Computed values

* TiRuPt2Si8 (P2/m), at 4 GPa: vdW-DF-cx computed electronic band gap 0.00 eV
* K₂CoI₄ (P2₁/m, #11), +1.6% biaxial strain in the (001) plane, other dimensions held: PBEsol (remark: doubtful) effective mass of electrons 2.51 m₀
* ordered W₀.₅Mo₀.₅S₂ (P-6m2, #187), -2% uniaxial strain along [11-20]: optB88-vdW (remark: doubtful) effective mass of electrons 0.62 m₀
* D022 TaAl₃ (I4/mmm, #139), at 16 GPa: vdW-DF-C09 mean atomic volume 14.3 Å^3/atom; vs measured: TaAl3 (I4/mmm) at ambient pressure: volume 15.75 Å³/atom (293 K, diffraction)
* hcp Ru (P63/mmc): r2SCAN Fermi velocity averaged over the Fermi surface 7.137 10⁵ m/s, melting temperature 2433 K; vs measured: melting point 2334 °C, or 2607 K (hexagonal)
* FePtNi6 (Pmm2), +1.5% biaxial strain in the (001) plane: PBEsol net spin moment 0.86 μ_B/atom
* TiNb₄CN₄ (C2/m, #12), +1% uniaxial strain along [100]: LDA D(E) averaged from about 0.2 eV below to about 0.2 eV above EF 0.413 states/eV per atom, strain energy 1.189 meV atom⁻¹, uniaxial tensile stress (negative in compression) 3.446 GPa
* ordered Hf₀.₅Zr₀.₅Cl₄ (P2, #3), -0.75% biaxial strain in the (001) plane: r²SCAN+D3(BJ) (remark: doubtful) effective mass of electrons 5.18 m₀